Crystal, Symmetry, Case, Functional, Remark, Result, experiment
tetragonal BiIn3Te4, "I4/mmm, no. 139", -, PBEsol, -, elastic constant C33 68.50 GPa; elastic constant C44 8.60 GPa; Poisson's ratio (Hill average) 0.366; longitudinal speed of sound in a polycrystal 2.957 km/s; transverse speed of sound in a polycrystal 1.358 km/s; elastic Debye temperature 145.7 K, -
ilmenite SnZnO3, -, -, HSE06, -, calculated widest gap near the Fermi level 3.357 eV; calculated gap between filled and empty levels 3.357 eV, "optical gap = 3.7 eV (at an unstated temperature, by optical absorption)"
CaRu4Ge6, I-42m, "(001) surface, 9.1 Å film", r²SCAN, -, calculated band gap 0.00 eV, -
BaCaCu2Si2, P-3m1, "Bi substituting for Si, 1 in 8", AM05, doubtful, density of states within about 0.4 eV of the Fermi level 0.564 states/eV per atom, -